Computed values

| Compound | Space group | System | Theory | Remark | Result | experiment |
|---|---|---|---|---|---|---|
| tetragonal BaAl2PtAu | I4mm | - | rVV10 | - | cell volume per atom 23 Å3/atom | - |
| trigonal In5AlAs3Bi3 | P3m1 | under uniaxial strain of -1% in the [11-20] direction | PET-OMat-S+D3(BJ) (machine-learned potential) | without LO-TO splitting | highest phonon wavenumber at q = 0 (without LO–TO splitting) 340 cm⁻¹ | - |
| tetragonal LuScTi4Co6 | I4/mmm | - | r2SCAN meta-GGA | - | E_form -0.4 eV atom⁻¹ | - |
| tetragonal MgGa2SnAs4 | I-42m | - | optB86b-vdW | doubtful: the gap is so narrow that the bands may be inverted | hole effective mass mh* harmonically averaged over directions 0.056 m_0 | - |
| tetragonal InSi5 | P4/mmm | with the lattice vectors of InAl5 | HSE06 hybrid DFT | - | density of states N(E) averaged over approximately EF ± 0.2 eV 0.454 states/eV per atom | - |
| tetragonal ordered Ta0.5Nb0.5Mo | P4/mmm | - | SevenNet-l3i5 (machine-learned potential) | - | bulk modulus K 226 GPa | - |
| cubic Ni6Zn2N | Fm-3m | - | r²SCAN+rVV10 | - | E_form -0.2 eV atom⁻¹ | - |
| NiAs-type IrSn | P63/mmc | - | HISS | without LO-TO splitting | highest phonon wavenumber at q = 0 (without LO–TO splitting) 179 cm⁻¹ | - |
| CaIn2Te4 | I4/m | - | DFT-LDA | without LO-TO splitting | highest phonon wavenumber at q = 0 (without LO–TO splitting) 194 cm⁻¹ | - |
| tetragonal TiGaAs | P4/nmm | - | DFT (PBEsol) | - | cell volume per atom 16 Å3/atom | - |
| tetragonal MoNi4 | I4/m | - | BEEF-vdW | - | computed Eg 0.0 eV | band gap 0 eV (metallic, no gap) |
| Pd2InTi | P4/mmm | - | r2SCAN meta-GGA | - | computed Eg 0.0 eV | - |
| cubic MgNi3S4 | P-43m | - | MACE-MPA-0 (machine-learned potential) | - | polycrystalline longitudinal sound velocity 4.076 km s⁻¹; vt (polycrystal) 2.039 km s⁻¹; elastic Debye temperature θD 256.1 K | - |
| tetragonal ScTiZr6Cu4 | I4mm | - | r2SCAN meta-GGA | - | computed Eg 0.0 eV | - |
| BeZn3Se4 | Pm | - | evGW@r²SCAN | - | computed Eg 3.6 eV | - |
| monoclinic ZnTa2O6 | C2 | - | HSE06 hybrid DFT | - | E_form -2.6 eV atom⁻¹ | - |
| trigonal Ta2TiSi2C5 | P3m1 | -4.5% (11-20) biaxial strain | HSE06 hybrid DFT | - | cell volume per atom 12 Å3/atom | - |
| tetragonal PtIrAl2 | I-4m2 | - | DFT (PBEsol) | without LO-TO splitting | highest phonon wavenumber at q = 0 (without LO–TO splitting) 327 cm⁻¹ | - |
| orthorhombic In3AlAsP3 | Pmm2 | - | MGGAC | - | computed minimum direct band gap 2.081 eV | - |
| orthorhombic Y2Na2S2TeSe | Amm2 | - | r²SCAN-L | - | electron effective mass 0.44 m_0 | - |
| tetragonal MgIr2Ga | P4/mmm | +0.75% (100) biaxial strain | r2SCAN meta-GGA | - | density of states N(E) averaged over approximately EF ± 0.2 eV 0.254 states/eV per atom; avg. Fermi velocity vF 9.464 10⁵ m/s; strain-induced change in total energy 1.823 meV atom⁻¹; mean in-plane stress (negative in compression) 2.785 GPa | - |
| cubic PtCu2 | Fm-3m | - | DFT (PBEsol) | - | density of states N(E) averaged over approximately EF ± 0.2 eV 0.416 states/eV per atom; avg. Fermi velocity vF 3.370 10⁵ m/s | - |
| rhombohedral ordered Ba0.5Ca0.5S | R-3m | - | DFT (PBEsol) | - | E_form -2.1 eV atom⁻¹ | - |
| orthorhombic AuCuZn2 | Pmmn | - | vdW-DF2 | - | cell volume per atom 17 Å3/atom | AuCuZn2 (Fm-3m): volume 14.26 Å³/atom (diffraction) |
| tetragonal Cd3S2Se | P-4m2 | - | PET-OMat-S (machine-learned potential) | - | E_form -0.6 eV atom⁻¹ | - |
| Ni6GaAs | P4/mmm | - | r2SCAN meta-GGA | doubtful | resistivity ρ at 300 K 46 μΩ cm | - |
| trigonal Li2TeO3 | P321 | - | DFT (PBEsol) | without LO-TO splitting | highest phonon wavenumber at q = 0 (without LO–TO splitting) 729 cm⁻¹ | - |
| rhombohedral Zr3Te5Se | R3 | - | rVV10 | - | cell volume per atom 31 Å3/atom | - |
| rhombohedral Ti2CGe | R3m | - | r2SCAN meta-GGA | - | computed Eg 0.0 eV | Ti2CGe (P63/mmc): band gap 0 eV (a metal, no gap) |
| tetragonal GdIr2Si2 | I4/mmm | - | WC | - | density of states N(E) averaged over approximately EF ± 0.4 eV 0.365 states/eV per atom; maximum local spin moment 6.969 Bohr magnetons | - |
| monoclinic Ga2Al4PNAs4 | Cm | +4.5% shear deformation between [001] and [010] | r2SCAN meta-GGA | without LO-TO splitting | highest phonon wavenumber at q = 0 (without LO–TO splitting) 618 cm⁻¹ | - |
| trigonal Ta3VW2C3 | P3m1 | - | optB86b-vdW | - | cell volume per atom 13 Å3/atom | - |